Calculated properties

DFT (PBEsol) gives tetragonal InO (indium monoxide) [I4/mmm, tetragonal] a computed band-gap energy of 0.5 eV.

HSE12 gives tetragonal MgIn₂SnN₄ [I4̄2m, tetragonal] a computed band-gap energy of 1.7 eV.

r2SCAN meta-GGA predicts that PdCuGa2 [P4/mmm] (on the lattice of PdCuAl2) has a DOS near EF (about ±0.2 eV) of 0.196 states/eV per atom, an orientationally averaged unscreened plasma frequency of 7.315 eV, an ωp (basal plane) of 7.457 eV, a c-axis Drude plasma frequency of 7.024 eV, a ρ0λ averaged over transport directions of 11.31 10⁻¹⁶ Ω m² and a bulk resistivity × MFP, basal plane of 11.00 10⁻¹⁶ Ω m².

DFT-LDA predicts that Ag2NaInI4 [P2/m] (remark: doubtful) has a direction-averaged hole mass mh (harmonic mean) of 0.376 mₑ.

r2SCAN meta-GGA predicts that tetragonal MgHgSi₂P₄ [I4̄, tetragonal] (remark: without LO-TO splitting) has a highest Γ-point phonon frequency of 480 cm⁻¹.

DFT (PBEsol) predicts that InGaZnO4 [R3m] (at 10 GPa) (remark: without LO-TO splitting) has a highest Γ-point phonon frequency of 677 cm⁻¹.

MGGAC predicts that monoclinic AlAsO₄ (aluminum arsenate) [P2₁, monoclinic] has a computed band-gap energy of 5.6 eV.

HSE06 hybrid DFT gives trigonal Ni₂Ga₂Al [P3̄m1, trigonal] a lowest Γ-point phonon frequency excluding acoustic modes (imaginary reported as negative) of 155.7 cm⁻¹.

MS1 gives tetragonal Al₅PAs₄ [I4̄m2, tetragonal] a cell volume per atom of 23 Å³ per atom.

BEEF-vdW gives monoclinic Na₂Ge₂O₅ (sodium digermanate) [C2/m, monoclinic] a conduction-band effective mass of 0.35 mₑ.

PET-OMAD-S (machine-learned potential) predicts that tetragonal NaLiMgS₂ [I4̄m2, tetragonal] has a cell volume per atom of 20 Å³ per atom.

MACE-MPA-0 (machine-learned potential) gives ZrCu2Ga [P63/mmc] a K0 of 131 GPa.

HSE06+D3(BJ) predicts that rhombohedral CAl₄Cl₆O [R3m, rhombohedral] (remark: doubtful) has a direction-averaged hole mass mh (harmonic mean) of 1.335 mₑ.

r2SCAN meta-GGA predicts that trigonal Mg₅ZnS₂Te₄ [P3m1, trigonal] (+1.2% biaxial strain in the (0001) plane) has a lowest Γ-point phonon frequency excluding acoustic modes (imaginary reported as negative) of 25.45 cm⁻¹.

As measured, Al2O3 (R-3c) has a volume of 8.48 Å³/atom (diffraction). PET-OMat-S (machine-learned potential) predicts that rhombohedral Al₂O₃ (alumina) [R3̄, rhombohedral] has a cell volume per atom of 9 Å³ per atom.

optPBE-vdW predicts that tetragonal MoNiGa [I4mm, tetragonal] has a cell volume per atom of 14 Å³ per atom.

DFT (PBEsol) gives RbZnScBr6 [P312] a ΔEf of -1.6 eV/atom.

Measurements on unstrained ZrSe3 (ZrSe3 type, P21/m) find an optical gap of 1.2 eV (optical absorption). HSE06+D3(BJ) gives monoclinic ZrSe₃ (zirconium triselenide) [P2₁/m, monoclinic] (-1.5% biaxial strain in the (001) plane) a computed band-gap energy of 0.3 eV.

r²SCAN+rVV10 predicts that trigonal Ti₃S₂Se₄ [P3̄m1, trigonal] (on the lattice of Ge3S2Se4) has a lowest Γ-point phonon frequency excluding acoustic modes (imaginary reported as negative) of 20.61 cm⁻¹.

r2SCAN meta-GGA predicts that orthorhombic HfRhNiCu [Pmmm, orthorhombic] (+0.8% biaxial strain in the (001) plane) has a lowest Γ-point phonon frequency excluding acoustic modes (imaginary reported as negative) of 132.0 cm⁻¹.

DFT (PBEsol) predicts that cubic K₃PS₄ (potassium tetrathiophosphate) [I4̄3m, cubic] has an a-axis length of 7.541 Å, a crystallographic density Dx of 2.142 g/cm3 and an average nearest-neighbor distance of 2.446 Å.

DFT (PBEsol) gives cubic Sc₃InO [Pm3̄m, cubic] (remark: without LO-TO splitting) a highest Γ-point phonon frequency of 468 cm⁻¹.

DFT (PBEsol) predicts that 2H-copper gallium oxide [P6₃/mmc, hexagonal] has a lowest Γ-point phonon frequency excluding acoustic modes (imaginary reported as negative) of 52.26 cm⁻¹, an average lattice thermal conductivity at 300 K of 27.99 W m⁻¹ K⁻¹, a κph(300 K) perpendicular to the c axis of 20.69 W m⁻¹ K⁻¹, a c-axis κ_lat at 300 K of 42.60 W m⁻¹ K⁻¹ and an orientation-averaged phonon thermal conductivity at 300 K for isotopically pure material of 28.57 W m⁻¹ K⁻¹.

revTPSS predicts that tetragonal Al₅P₄As [I4̄m2, tetragonal] has a cell volume per atom of 21 Å³ per atom.

AM05 predicts that tetragonal Rb₂KZrOF₅ [I4mm, tetragonal] has a cell volume per atom of 20 Å³ per atom.

HSE06 hybrid DFT predicts that orthorhombic HfZr₂Ru₃Fe₃Si₃ [Imm2, orthorhombic] has a highest Gamma-point phonon wavenumber of the calculated cell of 352.4 cm⁻¹ and an energy of mixing ΔE_mix (reference states: ZrRuFeSi and HfRuFeSi, both in space group F4̄3m) of -0.187 meV per atom.

HSE06 hybrid DFT predicts that monoclinic SrAsH [P2₁/m, monoclinic] (+0.8% biaxial strain in the (010) plane) (remark: without LO-TO splitting) has a highest Γ-point phonon frequency of 2004 cm⁻¹.

As measured, unstrained AgAlTe2 (I-42d) has a band gap of 2.27 eV. LMBJ predicts that chalcopyrite silver aluminum telluride (+1.6% biaxial strain in the (110) plane) has a computed band-gap energy of 1.9 eV.

DFT (PBEsol) predicts that monoclinic SnHfSi₂O₈ [P2/m, monoclinic] has a conduction-band effective mass of 0.50 mₑ.

DFT (PBEsol) gives Ga2Al2As3Sb [C2] a cell volume per atom of 24 Å³ per atom.

r2SCAN meta-GGA gives rhombohedral ZnGa₄P₄S [R3m, rhombohedral] (+1% biaxial strain in the (11-20) plane) an E_strained − E_unstrained of 2.323 meV per atom and a mean in-plane stress σ∥ (positive = tensile) of 1.823 GPa.

r²SCAN+D3(BJ) predicts that tetragonal Cd₅OTe₄ [I4̄m2, tetragonal] has a ΔEf of -0.6 eV/atom.